We ran PBE+D3(BJ) on wurtzite ZnTe (space group P63mc) (+0.5% biaxial strain in the (0001) plane) and found that its V/N is 28.5 A^3/atom. Experiment gives unstrained ZnTe (P63mc) a volume of 27.59 Å³/atom (diffraction).

When WTaC2 (space group P4/mmm) is calculated with PET-OMat-S (machine-learned potential), the incompressibility is 340 GPa.

When IrScKO4 (space group I4mm) is calculated with DFT (PBEsol), the E_f is -1.68 eV atom⁻¹.

We ran PBE+D3(BJ) on ordered In0.5Al0.25Ga0.25S0.25Se0.75 (space group P3m1) (uniaxial strain ε = +1.6% along [1-100]) and found that its a-axis lattice constant is 3.876 angstrom, its c is 16.30 angstrom, its ρ_calc is 4.708 g/cm3, its mean nearest-neighbour distance is 2.537 angstrom, its shortest bond length from Se to its first coordination sphere is 2.482 angstrom and its longest center-to-vertex distance in the Se coordination polyhedron is 2.629 angstrom.